At the r²SCAN+rVV10 level, an Au atom occupying a Pb lattice site (next to 4 S and 2 Se) in Pb2SSe [P4mm] (x_Au = 25%) shows a calculated maximum gap around the Fermi energy of 0.398 eV and a calculated energy of the lowest unoccupied state relative to the highest occupied state of 0.000 eV. Experimentally, undoped PbS0.5Se0.5 (alloy, Fm-3m) has a band gap of 0.33 eV (300 K).
According to r²SCAN+SOC, MgY2Ag(110) [P4/mmm] (film thickness 13.0 Å) (remark: doubtful: it includes the strain energy of another functional's geometry) has an E_surf of 1.08 J m⁻².
At the DFT-HSE06 level, Pt3Sn4(110) [C2/m] (film thickness 8.0 Å) shows a calculated electronic band gap of 0.00 eV.
According to DFT-PBEsol, a neutral O-site vacancy in PtPbAsO6 [P312] (simulation box of 27 atoms) has a density of electronic states g(E) within roughly 0.4 eV on either side of the Fermi level of 0.291 states/eV per atom.
According to DFT (LDA), CaCu2As2(11-20) [P-3m1] (film thickness 4.0 Å) has a work function of 4.31 eV.
At the WC level, an I atom occupying a Te lattice site (site 4 of 4) in NbWMo2Te8 [P-6m2] (on 1 of 32 sublattice sites) (remark: doubtful: the cells may differ in a second way, such as a distortion that only some of them made, so their differences needn't come from the stated change) shows a density of electronic states g(E) within roughly 0.4 eV on either side of the Fermi level of 0.337 states/eV per atom.
According to DFT-PBEsol, TiMoCo6 [Pmm2] has a calculated electronic band gap of 0.00 eV.
At the v2-sregTM level, ScHfRhCo [F-43m] shows a density of electronic states g(E) within roughly 0.4 eV on either side of the Fermi level of 0.525 states/eV per atom, a spin polarization around the Fermi energy of 29.72 % and a largest atomic spin magnetic moment of 1.209 Bohr magnetons.
At the MACE-MPA-0 (machine-learned potential) level, Ba2SrAlO [P4/mmm] shows a mean atomic volume of 31.4 Å3/atom.
According to r²SCAN+D3(BJ), a Sc atom occupying an Y lattice site in YPd5Sn [P4/mmm] (x_Sc = 25%) has a density of electronic states g(E) within roughly 0.4 eV on either side of the Fermi level of 0.201 states/eV per atom.
At the r²SCAN+rVV10 level, a S atom occupying a F lattice site (site 1 of 3) in NiBF5 [C2/c] (on 1 of 20 sublattice sites) (remark: not the ground state) shows a total spin moment ms of the cell of 9 Bohr magnetons and a largest atomic spin magnetic moment of 1.766 Bohr magnetons.
According to SevenNet-0 (machine-learned potential), In2S(10-10) [P31m] (film thickness 11.4 Å) (remark: doubtful) has an E_surf of 0.15 J m⁻².
At the r²SCAN+SOC level, LaPtGa2 [Cmcm] (remark: doubtful: it includes the strain energy of another functional's geometry) shows a formation enthalpy of -1.01 eV/atom.
According to DFT (LDA), a neutral Zr self-interstitial in Zr4As3 [I-43d] (Zr-rich limit, 28-atom supercell) (remark: doubtful: it includes the strain energy of another functional's geometry) has an E_form of 3.80 eV.
At the HSE03 level, Ti3TaGa2N2 [P3m1] shows a density of electronic states g(E) within roughly 0.4 eV on either side of the Fermi level of 0.367 states/eV per atom.
At the DFT (LDA) level, neutral H at an interstitial site in TiV5Sb2 [P-4m2] (simulation box of 32 atoms) shows a density of electronic states g(E) within roughly 0.4 eV on either side of the Fermi level of 1.072 states/eV per atom.